Calculated properties

YOCl (space group Pmmn) / HSE06 / computed direct gap Eg^dir: 6.59 eV / computed Eg^SOC: 6.58 eV
Zn4GaAlAs2Se4 (space group Pmm2) / r²SCAN / computed direct gap Eg^dir: 1.75 eV
K3Sr5Sm4AsS11 (space group Pmma) / HSE06 (remark: 4f levels left out) / computed direct gap Eg^dir: 1.85 eV / computed Eg^SOC: 1.80 eV
CsK(SH)(SeH) (space group P21/m) / HSE06 / computed direct gap Eg^dir: 3.90 eV / computed Eg^SOC: 3.85 eV
LiTaO2 (space group P63/mmc) / r²SCAN / computed direct gap Eg^dir: 2.13 eV
SiSe2 (space group P2/c) / HSE06 / computed direct gap Eg^dir: 3.05 eV / computed Eg^SOC: 2.77 eV [expt.: SiSe2 (phase not stated): band gap = 2.4 eV]
Ag2HgI4 (space group P2/m) / HSE06+D3 / computed direct gap Eg^dir: 1.62 eV / computed Eg^SOC: 1.45 eV / crystallographic density Dx: 6.46 g cm⁻³ / formation energy ΔEcp relative to the most competing phases: 24 meV per atom [expt.: Ag2HgI4 (I-4): band gap = 2.45 eV (nanostructure, diffuse reflectance); Ag2HgI4 (α (tetragonal)): density = 6.02 g/cm³]
Li2CdGeSe4 (space group I-42m) / HSE06 / computed direct gap Eg^dir: 2.44 eV / computed Eg^SOC: 2.30 eV [expt.: Li2CdGeSe4 (Pna21): band gap = 2.5 eV (powder, diffuse reflectance); Li2CdGeSe4 (orthorhombic): band gap = 2.5 eV]
Na2MgSiS4 (space group I-42m) / HSE06 / computed direct gap Eg^dir: 4.54 eV
WN2 (space group P6422) / HSE06 / computed direct gap Eg^dir: 1.79 eV / computed Eg^SOC: 1.61 eV / crystallographic density Dx: 5.68 g cm⁻³ / formation energy ΔEcp relative to the most competing phases: 227 meV per atom [expt.: WN2 (hexagonal): density = 7700 kg/m³]
SrBeS2 (space group I-42d) / HSE06 / computed direct gap Eg^dir: 3.60 eV / computed Eg^SOC: 3.60 eV
TaBO4 (space group I41/a) / HSE06 / computed direct gap Eg^dir: 4.91 eV / computed Eg^SOC: 4.72 eV
Na3Ge5SbO14 (space group P321) / HSE06 / computed direct gap Eg^dir: 4.19 eV / computed Eg^SOC: 3.97 eV
RbCu2TaTe4 (space group Ama2) / HSE06 / computed direct gap Eg^dir: 1.79 eV / computed Eg^SOC: 1.71 eV
Al2Si2O7 (space group C2/c) / HSE06 / computed direct gap Eg^dir: 7.17 eV / crystallographic density Dx: 3.18 g cm⁻³ / formation energy ΔEcp relative to the most competing phases: 19 meV per atom [expt.: Al2Si2O7 (metakaolinite): density = 2.6 g/cm³ (298 K)]
ilmenite ZnSnO3 / HSE06 / computed direct gap Eg^dir: 3.50 eV / computed Eg^SOC: 3.43 eV / crystallographic density Dx: 6.75 g cm⁻³ / formation energy ΔEcp relative to the most competing phases: 60 meV per atom [expt.: optical gap = 3.7 eV (at an unstated temperature, by optical absorption), band gap = 3.7 eV (powder, optical absorption)]
Al3O4F (space group Cmcm) / PBE0 / computed direct gap Eg^dir: 7.62 eV / crystallographic density Dx: 3.36 g cm⁻³ / formation energy ΔEcp relative to the most competing phases: 110 meV per atom
Na8GdGa5Ge6O24(BH4)2 (space group P-4) / PBE0 / computed direct gap Eg^dir: 6.21 eV / crystallographic density Dx: 3.26 g cm⁻³ / formation energy ΔEcp relative to the most competing phases: 103 meV per atom
Zn2AuAlS4 (space group R-3m) / r²SCAN / computed direct gap Eg^dir: 2.37 eV
Y(O2)(OH)·3H2O (space group P21/m) / HSE06 / computed direct gap Eg^dir: 5.86 eV
Rb2MgZn2Si2H10 (space group P-1) / HSE06 / computed direct gap Eg^dir: 3.13 eV
LiTlI4 (space group I-4) / HSE06 / computed direct gap Eg^dir: 2.14 eV
ThSiO4 (space group I41/a) / HSE06 / computed direct gap Eg^dir: 6.84 eV / computed Eg^SOC: 6.75 eV
leiteite ZnAs2O4 / r²SCAN / computed direct gap Eg^dir: 4.22 eV